First-principles data

## Ba<sub>3</sub>HfNb<sub>2</sub>O<sub>9</sub> in No. 123, at 3 GPa
PBEsol results
average DOS within approximately ±0.4 eV of the Fermi level: 0.168 states/eV per atom

## La<sub>3</sub>Si<sub>2</sub> in No. 127
LDA results
average volume per atom: 26.2 A^3/atom

## CuSbS2 in Pnma
PBEsol results
average volume per atom: 20.0 A^3/atom
lab value: volume = 20.70 Å³/atom (diffraction)

## NbMoNi<sub>6</sub> in No. 187
SevenNet-0 (machine-learned potential) results
lowest zone-center optical phonon frequency (negative if imaginary): 87.70 cm⁻¹

## PbNi<sub>3</sub>SnS<sub>2</sub> in No. 166
RPBE results
average volume per atom: 18.4 A^3/atom

## Si<sub>2</sub>Bi<sub>3</sub>PO<sub>14</sub> in No. 1
HSE06+D3(BJ) results
calculated direct gap E<sub>g</sub>,dir: 1.710 eV

## ordered In<sub>0.5</sub>Al<sub>0.5</sub>P<sub>0.5</sub>Sb<sub>0.5</sub> in No. 160, -2% (0001) biaxial strain
HSE06 results
calculated VBM–CBM gap: 0.80 eV

## α-HgS
PBE+D3(BJ) results
remark: without LO-TO splitting
ω<sub>max</sub>(Γ): 322 cm⁻¹
lab value: highest zone-centre phonon = 342 cm⁻¹ (Raman and infrared spectroscopy)